DFT results

| compound | space group | case | theory | remark | result | measured |
|---|---|---|---|---|---|---|
| Heusler Ni2VSn | Fm-3m | - | GGA-PBEsol | - | formation enthalpy -0.15 eV atom⁻¹ | - |
| cohenite (Fe3C) | - | - | HSE06 hybrid DFT | - | μ_spin(Fe) 2.92 μ_B | - |
| δ-NaAsSe2 | - | - | HSE06+D3 | - | volume per atom 23.6 Å^3/atom | volume 26.13 Å³/atom (diffraction) |
| FeB-type LaSi | Pnma, #62 | - | PBE0 | - | formation enthalpy -0.84 eV atom⁻¹ | formation enthalpy -130 kJ/mol (298 K) |
| CoSb3 | Im-3 | - | r2SCAN, at 300 K with vibrations | - | volume per atom 23.4 Å^3/atom | volume 23.05 Å³/atom (diffraction) |
| spinel FeCr2S4 | Fd-3m, #227 | - | vdW-DF3-opt2 | - | longitudinal sound velocity 5.83 km s⁻¹; speed of sound (shear) 3.11 km s⁻¹; characteristic Debye temperature Θ 404 K | Debye temperature 250 K (cubic spinel, Moessbauer Debye temperature, Moessbauer spectroscopy) |
| Tl2CdSnSe4 | I-42m | - | r2SCAN meta-GGA | - | atomisation energy per atom 2.90 eV atom⁻¹ | - |
| hcp Er | - | - | r2SCAN0 | - | bulk modulus B0 48 GPa | bulk modulus 44.913 GPa (hcp, adiabatic) |
| cubic ScF3 | - | - | r2SCAN0 | of the electrons alone, at long wavelengths | refractive index (RI) 1.40; birefringence 0.000 | refractive index 1.401 (at 589 nm, only one index listed) |
| rhombohedral K3B6O10Cl | R3m, #160 | - | B3LYP | - | length of lattice vector a 10.127 Å; unit-cell edge length c 9.067 Å | a = 10.062, c = 8.836 Å (293 K, diffraction) |
| rhombohedral Na2SrGeS4 | R3c, #161 | on the r2SCAN structure | G₀W₀@PBE | - | computed minimum direct band gap 4.34 eV | band gap 3.8 eV (powder, optical absorption edge) |
| orthorhombic Cs2AgVS4 | Fddd, #70 | on the r2SCAN+rVV10 structure | QSGW | - | computed bandgap energy 3.04 eV | - |